Within DFT (PBEsol), Pd5Ca4P5 (Cmcm) is found to have an electron phonon coupling lambda of 0.39, a three lowest branches share of lambda of 7 %, a superconducting temperature of 0.24 K, a superconducting temperature anisotropic of 0.23 K, a superconducting temperature by McMillan's formula of 0.27 K and a superconducting temperature by Allen and Dynes formula of 0.28 K.
Measurements on BiAu2 (Fd-3m) find a superconducting temperature of 1.7 K (roughly, by resistivity and heat capacity, on a single crystal). Within r2SCAN meta-GGA, maldonite (BiAu2) is found to have an electron phonon coupling lambda of 1.08, a three lowest branches share of lambda of 47 %, a superconducting temperature of 2.8 K, a superconducting temperature anisotropic of 3.0 K, a superconducting temperature by McMillan's formula of 2.9 K and a superconducting temperature by Allen and Dynes formula of 3.1 K.
Within r2SCAN meta-GGA, Ti2MnRh2CuGa2 (P-4m2) is found to have an electron phonon coupling lambda of 0.20, a three lowest branches share of lambda of 30 %, a superconducting temperature of 0.00 K, a superconducting temperature anisotropic of 0.00 K, a Sommerfeld coefficient with phonon enhancement of 7.0 mJ/(K² mol of formula units) and a states of both spins at Fermi level of 0.31 per eV per atom.
ZrTaC2 (R-3m) was studied in PBEsol + spin-orbit coupling, where its electron phonon coupling lambda equals 0.52, its three lowest branches share of lambda equals 39 %, its superconducting temperature equals 2.7 K, its superconducting temperature anisotropic equals 2.8 K, its superconducting temperature by McMillan's formula equals 3.3 K and its superconducting temperature by Allen and Dynes formula equals 3.4 K.
Within DFT (PBEsol), TiNiSi-type NiMnSi is found to have an electron phonon coupling lambda (carriers by spin, minority) of 0.52 and a transport electron phonon coupling (carriers by spin, minority) of 0.54.
Be13Er (Fm-3c) was studied in r2SCAN meta-GGA, where its electron phonon coupling lambda equals 0.32, its three lowest branches share of lambda equals 5 %, its superconducting temperature without 4f moments equals 0.00 K, its superconducting temperature anisotropic without 4f moments equals 0.00 K, its Sommerfeld coefficient with phonon enhancement equals 7.4 mJ/(K² mol of formula units) and its states of both spins at Fermi level equals 0.17 per eV per atom.
Within r2SCAN meta-GGA, PdNiSi2 (P21/m) is found to have an electron phonon coupling lambda of 0.33, a three lowest branches share of lambda of 27 %, a superconducting temperature of 0.00 K, a superconducting temperature anisotropic of 0.15 K, a Sommerfeld coefficient with phonon enhancement of 3.8 mJ/(K² mol of formula units) and a states of both spins at Fermi level of 0.30 per eV per atom.
PdUAs2 (P4/nmm) was studied in DFT (PBEsol), where its electron phonon coupling lambda (carriers by spin, minority) equals 0.18 and its transport electron phonon coupling (carriers by spin, minority) equals 0.29.
Al8Si (I4/mmm) was studied in r2SCAN meta-GGA, where its electron phonon coupling lambda equals 0.54, its three lowest branches share of lambda equals 19 %, its superconducting temperature equals 2.6 K, its superconducting temperature anisotropic equals 2.8 K, its superconducting temperature by McMillan's formula equals 2.9 K and its superconducting temperature by Allen and Dynes formula equals 3.0 K.
Within r2SCAN meta-GGA, V2CP MAX phase (P63/mmc) is found to have an electron phonon coupling lambda of 0.35, a three lowest branches share of lambda of 21 %, a superconducting temperature of 0.20 K, a superconducting temperature anisotropic of 0.25 K, a superconducting temperature by McMillan's formula of 0.22 K and a superconducting temperature by Allen and Dynes formula of 0.23 K.
In3AuSr (I4mm) was studied in PBEsol + spin-orbit coupling, where its electron phonon coupling lambda equals 0.43, its three lowest branches share of lambda equals 40 %, its superconducting temperature equals 0.25 K, its superconducting temperature anisotropic equals 0.25 K, its superconducting temperature by McMillan's formula equals 0.30 K and its superconducting temperature by Allen and Dynes formula equals 0.30 K.
Within PBEsol + spin-orbit coupling, Ba2Sb (I4/mmm) is found to have an electron phonon coupling lambda of 0.78, a three lowest branches share of lambda of 46 %, a superconducting temperature of 2.5 K, a superconducting temperature anisotropic of 3.4 K, a superconducting temperature by McMillan's formula of 2.6 K and a superconducting temperature by Allen and Dynes formula of 2.7 K.
In experiments on ZnY (Pm-3m), the superconducting temperature is 0.33 K. Within r2SCAN meta-GGA, B2 ZnY (Pm-3m) is found to have an electron phonon coupling lambda of 0.54, a three lowest branches share of lambda of 54 %, a superconducting temperature of 1.4 K, a superconducting temperature anisotropic of 1.7 K, a superconducting temperature by McMillan's formula of 1.5 K and a superconducting temperature by Allen and Dynes formula of 1.6 K.
Ni7Fe (Fm-3m) was studied in DFT (PBEsol), where its electron phonon coupling lambda (carriers by spin, minority) equals 0.30 and its transport electron phonon coupling (carriers by spin, minority) equals 0.32.
As measured, Sn5Ba (P6/mmm) has an electron–phonon coupling constant of 0.77 (single crystal, by McMillan's formula, McMillan equation with mu* = 0.15) and a superconducting temperature of 4.4 K (hP6-Sn5Ba type). Within PBEsol + spin-orbit coupling, Sn5Ba (P6/mmm) is found to have an electron phonon coupling lambda of 0.83, a three lowest branches share of lambda of 33 %, a superconducting temperature of 3.1 K, a superconducting temperature anisotropic of 3.2 K, a superconducting temperature by McMillan's formula of 3.3 K and a superconducting temperature by Allen and Dynes formula of 3.5 K.
Within r2SCAN meta-GGA, Al12CoFe (Amm2) is found to have an electron phonon coupling lambda of 0.39, a three lowest branches share of lambda of 28 %, a superconducting temperature of 0.21 K, a superconducting temperature anisotropic of 0.25 K, a superconducting temperature by McMillan's formula of 0.29 K and a superconducting temperature by Allen and Dynes formula of 0.29 K.
Measurements on Ir (Fm-3m) find an electron–phonon coupling constant of 0.33 (by McMillan's formula, from Tc and Debye temperature with mu* = 0.13). Measurements on Ir (fcc, Fm-3m) find a superconducting temperature of 0.11 K. Within PBEsol + spin-orbit coupling, Ir (P63/mmc) is found to have an electron phonon coupling lambda of 0.46, a three lowest branches share of lambda of 29 %, a superconducting temperature of 0.87 K, a superconducting temperature anisotropic of 0.93 K, a superconducting temperature by McMillan's formula of 0.96 K and a superconducting temperature by Allen and Dynes formula of 0.97 K.
Within r2SCAN meta-GGA, Ca2MgPd2 (Immm) is found to have an electron phonon coupling lambda of 0.17, a three lowest branches share of lambda of 33 %, a superconducting temperature of 0.00 K, a superconducting temperature anisotropic of 0.00 K, a Sommerfeld coefficient with phonon enhancement of 5.7 mJ/(K² mol of formula units) and a states of both spins at Fermi level of 0.41 per eV per atom.
PdLaGe2 (Cmcm) was studied in r2SCAN meta-GGA, where its electron phonon coupling lambda equals 0.49, its three lowest branches share of lambda equals 20 %, its superconducting temperature equals 0.79 K, its superconducting temperature anisotropic equals 0.86 K, its superconducting temperature by McMillan's formula equals 0.89 K and its superconducting temperature by Allen and Dynes formula equals 0.90 K.
InAg2Dy (Fm-3m) was studied in r2SCAN meta-GGA, where its electron phonon coupling lambda equals 0.39, its three lowest branches share of lambda equals 56 %, its superconducting temperature without 4f moments equals 0.12 K, its superconducting temperature anisotropic without 4f moments equals 0.13 K, its superconducting temperature by McMillan's formula without 4f moments equals 0.14 K and its superconducting temperature by Allen and Dynes formula without 4f moments equals 0.14 K.
In the lab, InTi2C (P63/mmc) shows a superconducting temperature of 3.1 K. InTi2C (P63/mmc) was studied in r2SCAN meta-GGA, where its electron phonon coupling lambda equals 0.13, its three lowest branches share of lambda equals 8 %, its superconducting temperature equals 0.00 K, its superconducting temperature anisotropic equals 0.00 K, its Sommerfeld coefficient with phonon enhancement equals 3.0 mJ/(K² mol of formula units) and its states of both spins at Fermi level equals 0.28 per eV per atom.
C14 Laves phase DyMg2 (P63/mmc) was studied in r2SCAN meta-GGA, where its electron phonon coupling lambda equals 0.44, its three lowest branches share of lambda equals 22 %, its superconducting temperature without 4f moments equals 0.34 K, its superconducting temperature anisotropic without 4f moments equals 0.36 K, its superconducting temperature by McMillan's formula without 4f moments equals 0.41 K and its superconducting temperature by Allen and Dynes formula without 4f moments equals 0.41 K.
Experiment gives CuSr2O4 (I4/mmm) a superconducting temperature of 95 K (maximum Tc, oxygen content 4-δ). Within r2SCAN meta-GGA, CuSr2O4 (I4/mmm) is found to have an electron phonon coupling lambda of 0.27, a three lowest branches share of lambda of 4 %, a superconducting temperature of 0.00 K, a superconducting temperature anisotropic of 0.00 K, a Sommerfeld coefficient with phonon enhancement of 3.2 mJ/(K² mol of formula units) and a states of both spins at Fermi level of 0.15 per eV per atom.
Within r2SCAN meta-GGA, Pd4SrB (Pnma) is found to have an electron phonon coupling lambda of 0.20, a three lowest branches share of lambda of 12 %, a superconducting temperature of 0.00 K, a superconducting temperature anisotropic of 0.00 K, a Sommerfeld coefficient with phonon enhancement of 4.4 mJ/(K² mol of formula units) and a states of both spins at Fermi level of 0.26 per eV per atom.